| formula | space group | case | theory | result | experiment |
|---|---|---|---|---|---|
| intermetallic MnFe6Pt | #123 | - | DFT-PBEsol | lattice constant a 4.037 Å; cell length c 5.748 Å; ρ 10.37 g/cm^3; mean nearest-neighbour distance 2.457 Å; shortest Mn–X distance (X in the first shell) 2.522 Å; longest Mn bond length in the first coordination shell 2.522 Å | - |
| CsSnClI2 | Pmmm | - | DFT-PBE | lattice constant a 4.660 Å; b 5.533 Å; cell length c 8.514 Å; ρ 4.091 g/cm^3; mean nearest-neighbour distance 3.232 Å | - |
| smithsonite (zinc carbonate) | #167 | uniaxially strained by -2.4% along [0001] | DFT-PBEsol | lattice constant a 4.690 Å; cell length c 14.52 Å; ρ 4.515 g/cm^3; mean nearest-neighbour distance 1.454 Å; shortest C–X distance (X in the first shell) 1.293 Å; longest C bond length in the first coordination shell 1.293 Å | unstrained ZnCO3 (R-3c): a = 4.653, c = 15.025 Å (diffraction); unstrained ZnCO3 (smithsonite, R-3c): density = 4.35 g/cm³ (approximate value, gem material) |
| intermetallic TaW6 | #12 | - | DFT (r2SCAN) | lattice constant a 10.08 Å; b 3.182 Å; cell length c 7.122 Å; ρ 18.86 g/cm^3; mean nearest-neighbour distance 2.740 Å; angle between the a and c axes of the conventional cell 98.12 deg | - |
| intermetallic PdCu3InBi | #187 | - | DFT (r2SCAN) | lattice constant a 4.582 Å; cell length c 5.637 Å; ρ 10.06 g/cm^3; mean nearest-neighbour distance 2.603 Å; shortest Bi–X distance (X in the first shell) 2.645 Å; longest Bi bond length in the first coordination shell 3.071 Å | - |
| intermetallic Pt3Ni4 | #8 | ferromagnetic configuration | DFT-PBE | lattice constant a 8.356 Å; b 3.752 Å; cell length c 5.913 Å; ρ 14.85 g/cm^3; mean nearest-neighbour distance 2.569 Å; angle between the a and c axes of the conventional cell 98.21 deg | - |
| intermetallic NaYPd10 | #191 | - | DFT-PBEsol | lattice constant a 5.212 Å; cell length c 8.785 Å; ρ 9.451 g/cm^3; mean nearest-neighbour distance 2.692 Å | - |
| In3GaPAs3 | #6 | -2.4% biaxial strain parallel to (100) | DFT-PBEsol | lattice constant a 6.083 Å; b 4.089 Å; cell length c 16.37 Å; ρ 5.463 g/cm^3; mean nearest-neighbour distance 2.497 Å; shortest In–X distance (X in the first shell) 2.512 Å | - |